Computed values

compound & space group & case & expt. & functional & remark & result \\
\hline
RbKCdO2 & I4mm & (110) surface, 8.5 Å film & - & SevenNet-l3i5 (machine-learned potential) & - & surface energy σ 0.13 J/m^2 \\
orpiment (As$_{2}$S$_{3}$) & - & Sb on the As site (site 2 of 2), 1-in-16 replacement & - & r2SCAN+D3(BJ) & - & substitution energy -0.23 eV \\
Ca$_{6}$Si$_{2}$O & #14 & Mg on the Ca site (site 1 of 3), 1-in-24 replacement & - & MGGAC & - & computed largest gap near E$_{F}$ 0.675 eV; computed HOMO-LUMO gap 0.675 eV \\
K$_{2}$CuCoH$_{6}$ & - & (11-20)-oriented film, thickness ≈ 11 Å, indices referred to the ordered cell, Br substituted for the outermost H & - & HISS & - & computed E$_{g}$ 2.16 eV \\
NaAg3ZrSeS3 & R3m & - & - & r2SCAN meta-GGA & - & transverse elastic wave velocity in the polycrystal 1.688 km/s; θ$_{D}$ from the mean sound velocity 190.6 K \\
SrNbNO$_{2}$ & #99 & C on the N site, 1-in-8 replacement & undoped SrNbNO2 (alloy, I4/mcm): band gap 1.9 eV (optical absorption edge) & RS-DDH & - & computed largest gap near E$_{F}$ 1.729 eV; computed HOMO-LUMO gap 1.729 eV; total spin magnetic moment of the cell 1 Bohr magnetons; max. atomic spin moment m$_{s}$ 0.500 Bohr magnetons \\
Rh3BSn & I4/mcm & (100) surface, 8.6 Å film & - & r2SCAN meta-GGA & - & surface energy σ 1.70 J/m^2 \\
In$_{2}$HfSiO$_{7}$ & #8 & - & - & HSE06 hybrid DFT & doubtful: it includes the strain energy of another functional's geometry & enthalpy of formation -2.52 eV atom⁻¹ \\
HfS$_{2}$ & - & Se on the S site in a sheet, 1-in-24 replacement & - & DFT (PBEsol) & - & substitution energy 0.43 eV \\
Ca$_{4}$Cu & #2 & neutral Ca vacancy (7-fold site), 30-atom supercell & - & DFT (PBEsol) & - & electronic DOS in a window of about ±0.4 eV centered on the Fermi energy 0.978 states/eV per atom \\
(11-20)-oriented RbCrVCl$_{6}$ surface & #149 & 6.2 Å slab & - & DFT (PBEsol) & - & computed E$_{g}$ 0.16 eV \\
Ba3CaGa3 & P63/mmc & neutral Ca vacancy, 42-atom cell & - & r2SCAN meta-GGA & - & electronic DOS in a window of about ±0.4 eV centered on the Fermi energy 0.593 states/eV per atom \\
Li$_{2}$HfTiRh$_{2}$Pb$_{2}$ & #115 & - & - & ωB97X & - & photon energy at which the absorption coefficient reaches 10 μm⁻¹ 5.677 eV; reflectivity at 589 nm 26.78 %; 589 nm refractive index 3.145; k (589 nm) 0.000; 193 nm refractive index 4.868; k (193 nm) 2.984 \\
Na$_{4}$MgSi$_{2}$Se$_{6}$ & #5 & neutral Se vacancy (site 1 of 3), relative to the pure elements, supercell of 26 atoms & - & HSE06 hybrid DFT & doubtful: it includes the strain energy of another functional's geometry & formation energy E$_{f}$ 2.85 eV \\
Ba$_{2}$SrCaS$_{4}$ & #10 & - & - & r2SCAN meta-GGA & - & volume per atom 29.1 Å³/atom \\
PdCoSn$_{4}$ & #123 & - & - & mBEEF & - & electronic DOS in a window of about ±0.4 eV centered on the Fermi energy 0.361 states/eV per atom \\
(1 0 0)-oriented SrZn$_{3}$ surface & #12 & 10.6 Å slab & - & r2SCAN+rVV10 & - & surface energy σ 0.85 J/m^2 \\
Ti$_{5}$C$_{4}$O & #166 & - & - & HISS & - & electronic DOS in a window of about ±0.4 eV centered on the Fermi energy 0.275 states/eV per atom \\
(1 0 0)-oriented Mg$_{2}$Cd$_{3}$Te$_{5}$ surface & #5 & 15.3 Å slab & Cd0.6Mg0.4Te (alloy, F-43m): band gap 2.35 eV (film, 5 K) & HSE03 & - & computed E$_{g}$ 1.57 eV \\
Sr$_{3}$Sc$_{4}$O$_{9}$ & #146 & Y on the Sr site (site 3 of 3), 1-in-6 replacement & - & HISS & - & computed largest gap near E$_{F}$ 4.424 eV; computed HOMO-LUMO gap 1.294 eV; total spin magnetic moment of the cell 1 Bohr magnetons; max. atomic spin moment m$_{s}$ 0.066 Bohr magnetons \\
2H-MoSSe & P63mc & sheet, 3 layers & - & rev-vdW-DF2 & doubtful & ionization potential (IP) 6.09 eV \\
(10-11)-oriented Fe$_{7}$Pt$_{6}$ surface & #166 & 8.1 Å slab & - & r2SCAN meta-GGA & - & magnetization M 1.78 μ_B/atom \\
Sc12GaAl3 & P4/mmm & neutral Sc vacancy (site 3 of 5), 32-atom cell & - & r2SCAN meta-GGA & - & average nearest-neighbor outward relaxation at the defect site -0.089 Å; maximum atomic displacement in the host lattice 0.154 Å \\
HfSe$_{5}$ & #63 & neutral Se vacancy (6-fold site), 36-atom supercell & - & BEEF-vdW & - & computed largest gap near E$_{F}$ 0.693 eV; computed HOMO-LUMO gap 0.693 eV \\
(11-20)-oriented Sr$_{2}$AgO$_{2}$Br surface & #166 & 8.0 Å slab & - & optB86b-vdW & - & electron affinity χ 2.18 eV \\
ThNiAl & #157 & Pb on the Al site, 1-in-9 replacement & - & r2SCAN meta-GGA & - & electronic DOS in a window of about ±0.4 eV centered on the Fermi energy 0.530 states/eV per atom \\
Ca6Sn2NF & I4/mmm & - & - & r2SCAN meta-GGA & - & a-axis length 6.916 Å; unit-cell parameter c 9.780 Å \\
CaVGe3 & P63/mmc & (10-10) surface, 5.3 Å film & - & HISS & doubtful: it includes the strain energy of another functional's geometry & surface energy σ 1.01 J/m^2 \\
(1 1 0)-oriented ScV$_{2}$ surface & #139 & 9.0 Å slab & - & r2SCAN meta-GGA & - & electronic DOS in a window of about ±0.2 eV centered on the Fermi energy 1.057 states/eV per atom \\
Ga$_{2}$SeS & #8 & - & - & HSE06+D3(BJ) & - & computed largest gap near E$_{F}$ 2.152 eV; computed HOMO-LUMO gap 2.152 eV \\
NaAg$_{4}$Cl$_{5}$ & #139 & - & - & PET-MAD-S 1.6+D3(BJ) (machine-learned potential) & without LO-TO splitting & highest Γ-point phonon frequency 208 cm^-1 \\
(1 0 0)-oriented SrLaGaO$_{4}$ surface & #107 & 7.7 Å slab & - & r2SCAN meta-GGA & - & ionization potential (IP) 4.77 eV \\